{"compound": "LiLuNiPb", "space_group": "No. 216", "method": "PET-OMat-S (machine-learned potential)", "volume per atom [Å³/atom]": 17.6}
{"compound": "C4H6N2S2Sn", "space_group": "Pmmn", "system": "at 3 GPa", "method": "rVV10", "volume per atom [Å³/atom]": 11.9, "expt.": "C4H6N2S2Sn (Pmmn) at ambient pressure: volume 13.92 Å³/atom (174 K, diffraction)"}
{"compound": "WCo₅", "space_group": "No. 38", "method": "PET-OMat-S (machine-learned potential)", "volume per atom [Å³/atom]": 11.6}
{"compound": "C₆H₆B₂F₂O₄", "space_group": "No. 2", "method": "r2SCAN+D4", "volume per atom [Å³/atom]": 9.1, "expt.": "volume 9.34 Å³/atom (100 K, diffraction)"}
{"compound": "YZnPb", "space_group": "No. 194", "system": "-2.25% (11-20) biaxial strain", "method": "r²SCAN", "volume per atom [Å³/atom]": 23.4}
{"compound": "MgSnN₂", "space_group": "No. 166", "method": "r²SCAN", "volume per atom [Å³/atom]": 11.2}
{"compound": "Ga4NPAs2", "space_group": "C2", "method": "GGA-PBEsol", "volume per atom [Å³/atom]": 18.7}
{"compound": "IrPtGe₂Si₂", "space_group": "No. 166", "system": "+1.2% (0001) biaxial strain", "method": "MACE-MPA-0 (machine-learned potential)", "volume per atom [Å³/atom]": 17.1}
{"compound": "TaWIr6", "space_group": "P-6m2", "method": "r²SCAN", "volume per atom [Å³/atom]": 14.7}
{"compound": "Ag₇Cu", "space_group": "No. 12", "method": "EAM (force field)", "volume per atom [Å³/atom]": 16.5}
{"compound": "MnP-type PdGe", "space_group": "Pnma", "system": "at 5 GPa", "method": "r²SCAN", "volume per atom [Å³/atom]": 15.6, "expt.": "PdGe (Pnma) at ambient pressure: volume 15.75 Å³/atom (diffraction)"}
{"compound": "Fe₂P₂O₇", "space_group": "No. 12", "system": "uniaxial strain ε = +0.5% along [010]", "method": "r²SCAN", "volume per atom [Å³/atom]": 10.9, "expt.": "unstrained Fe2P2O7 (P21/c): volume 11.11 Å³/atom (298 K, diffraction)"}
{"compound": "Cu₂Bi₂O₂SSe", "space_group": "No. 99", "method": "MACE-MPA-0+D3(BJ) (machine-learned potential)", "volume per atom [Å³/atom]": 16.4}
{"compound": "Ti₆MnCo", "space_group": "No. 139", "system": "under an applied pressure of 1.5 GPa", "method": "r²SCAN", "volume per atom [Å³/atom]": 14.9}
{"compound": "UBiTe", "space_group": "P4/nmm", "method": "r²SCAN", "volume per atom [Å³/atom]": 31.1}
{"compound": "Li₂SiTeO₆", "space_group": "No. 146", "method": "mBEEF", "volume per atom [Å³/atom]": 9.8}